{"formula": "SrCd2As2", "sg": "P-3m1", "case": "+2.4% biaxial strain in the (0001) plane, other dimensions held", "xc": "PET-MAD-S 1.6 (machine-learned potential)", "remark": "without LO-TO splitting", "top zone-centre optical mode [cm^-1]": 152}
{"formula": "GaAs (gallium arsenide)", "sg": "R-3m", "xc": "r2SCAN", "remark": "without LO-TO splitting", "top zone-centre optical mode [cm^-1]": 278, "measured": "GaAs (F-43m): highest zone-centre phonon = 269 cm⁻¹ (far-infrared ellipsometry)"}
{"formula": "Cd2SeTe", "sg": "R3m", "case": "+3% biaxial (0001) strain at constant perpendicular cell length", "xc": "PET-OMat-S (machine-learned potential)", "remark": "without LO-TO splitting", "top zone-centre optical mode [cm^-1]": 153}
{"formula": "Cd2AsCl", "sg": "P3m1", "case": "pressurized to 3 GPa", "xc": "PET-OMat-S (machine-learned potential)", "remark": "without LO-TO splitting", "top zone-centre optical mode [cm^-1]": 211}